Within r2SCAN+rVV10, ScGe$_2$BiTe$_5$ (P3m1, #156) is found to have a length of lattice vector a of 4.232 angstrom, a c-axis length of 17.21 angstrom, a mass density of 6.453 g/cc and a ⟨d$_{NN}$⟩ of 2.943 angstrom.

Within r²SCAN, In$_2$Al$_4$As$_3$Sb$_3$ (P3m1, #156) is found to have a length of lattice vector a of 4.286 angstrom, a c-axis length of 21.07 angstrom, a mass density of 4.594 g/cc and a ⟨d$_{NN}$⟩ of 2.594 angstrom.

Within r²SCAN, Ca5Mg (C2/m) is found to have a length of lattice vector a of 13.64 angstrom, a b of 4.186 angstrom, a c-axis length of 8.706 angstrom, a mass density of 1.582 g/cc, a ⟨d$_{NN}$⟩ of 3.525 angstrom and a ∠(a, c) of the conventional cell of 108.5 °.

Within rev-vdW-DF2, AlTaSe$_4$ (P2/m, #10) is found to have a length of lattice vector a of 6.346 angstrom, a b of 3.539 angstrom, a c-axis length of 6.588 angstrom, a mass density of 6.232 g/cc, a ⟨d$_{NN}$⟩ of 2.555 angstrom and a ∠(a, c) of the conventional cell of 109.4 °.

ordered GeS$_{0.5}$Se$_{0.5}$ (Pmn2$_1$, #31) (+1.6% biaxial strain parallel to (010)) was studied in r2SCAN+rVV10, where its length of lattice vector a equals 3.765 angstrom, its b equals 10.66 angstrom, its c-axis length equals 4.556 angstrom, its mass density equals 4.656 g/cc, its ⟨d$_{NN}$⟩ equals 2.486 angstrom and its shortest S nearest-neighbour distance equals 2.419 angstrom.

Fe$_7$Al$_2$ (P$\bar{3}$m1, #164) (external pressure of 2.5 GPa) was studied in GGA-PBEsol, where its length of lattice vector a equals 3.990 angstrom, its c-axis length equals 7.298 angstrom, its mass density equals 7.344 g/cc, its ⟨d$_{NN}$⟩ equals 2.384 angstrom, its shortest Fe nearest-neighbour distance equals 2.323 angstrom and its maximum distance from Fe to its first-shell neighbors equals 2.830 angstrom.

Within r2SCAN+rVV10, Hf$_2$TaS$_5$Te (P3m1, #156) is found to have a length of lattice vector a of 3.581 angstrom, a c-axis length of 18.25 angstrom, a mass density of 6.768 g/cc and a ⟨d$_{NN}$⟩ of 2.553 angstrom.

Within HSE06+D3, C$_{16}$H$_4$Cl$_4$N$_4$ (P$\bar{1}$, #2) (external pressure of 1.5 GPa) is found to have a length of lattice vector a of 5.664 angstrom, a b of 6.124 angstrom, a c-axis length of 10.01 angstrom, a mass density of 1.972 g/cc, a ⟨d$_{NN}$⟩ of 1.312 angstrom and a shortest Cl nearest-neighbour distance of 1.700 angstrom.

Within r²SCAN, K$_3$MnCl$_5$ (I4/mcm, #140) (moments aligned ferromagnetically) is found to have a length of lattice vector a of 8.418 angstrom, a c-axis length of 14.34 angstrom, a mass density of 2.285 g/cc and a ⟨d$_{NN}$⟩ of 2.721 angstrom.

CdZrSi$_2$O$_7$ (C2, #5) (-1.5% [100] uniaxial strain) was studied in HSE, where its length of lattice vector a equals 6.710 angstrom, its b equals 8.678 angstrom, its c-axis length equals 4.763 angstrom, its mass density equals 4.566 g/cc, its ⟨d$_{NN}$⟩ equals 1.718 angstrom and its shortest Cd nearest-neighbour distance equals 2.213 angstrom.

A15 V3Sn (Pm-3n) (-2.4% uniaxial strain along [111]) was studied in r²SCAN, where its length of lattice vector a equals 4.933 angstrom, its mass density equals 7.519 g/cc, its ⟨d$_{NN}$⟩ equals 2.540 angstrom, its shortest V nearest-neighbour distance equals 2.468 angstrom, its maximum distance from V to its first-shell neighbors equals 3.132 angstrom and its average transverse strain equals 1.109 %. In the lab, unstrained V3Sn (Pm-3n) shows a = 4.94 Å (powder).

C13H16Ru (P-1) (at 6 GPa) was studied in r2SCAN+D3(BJ), where its length of lattice vector a equals 7.126 angstrom, its b equals 7.650 angstrom, its c-axis length equals 7.942 angstrom, its mass density equals 2.246 g/cc, its ⟨d$_{NN}$⟩ equals 1.126 angstrom and its shortest Ru nearest-neighbour distance equals 2.097 angstrom. When C13H16Ru (P-1) is measured, a = 7.669, b = 8.274, c = 8.549 Å (single crystal, 100 K, single-crystal X-ray diffraction, on the paper's own axes).

Ag$_4$TeSe$_2$ (P1, #1) (+2% [100] uniaxial strain) was studied in GGA-PBEsol, where its length of lattice vector a equals 6.062 angstrom, its b equals 6.547 angstrom, its c-axis length equals 8.753 angstrom, its mass density equals 7.646 g/cc, its ⟨d$_{NN}$⟩ equals 2.585 angstrom and its shortest Te nearest-neighbour distance equals 2.676 angstrom.

Within r²SCAN, Ge$_2$SnS$_2$Te (P$\bar{3}$m1, #164) is found to have a length of lattice vector a of 4.057 angstrom, a c-axis length of 9.882 angstrom, a mass density of 5.372 g/cc and a ⟨d$_{NN}$⟩ of 2.817 angstrom.

Within HSE, Mg$_2$AlSbN$_4$ (Pmn2$_1$, #31) (-1.5% [001] uniaxial strain) is found to have a length of lattice vector a of 6.500 angstrom, a b of 5.864 angstrom, a c-axis length of 5.197 angstrom, a mass density of 4.248 g/cc, a ⟨d$_{NN}$⟩ of 1.941 angstrom and a shortest Mg nearest-neighbour distance of 2.050 angstrom.

Within HSE, Sr2AlNbO6 (P4/mmm) (+2% uniaxial strain along [001]) is found to have a length of lattice vector a of 3.902 angstrom, a c-axis length of 7.947 angstrom, a mass density of 5.368 g/cc, a ⟨d$_{NN}$⟩ of 2.083 angstrom, a shortest Nb nearest-neighbour distance of 1.951 angstrom and a maximum distance from Nb to its first-shell neighbors of 1.964 angstrom.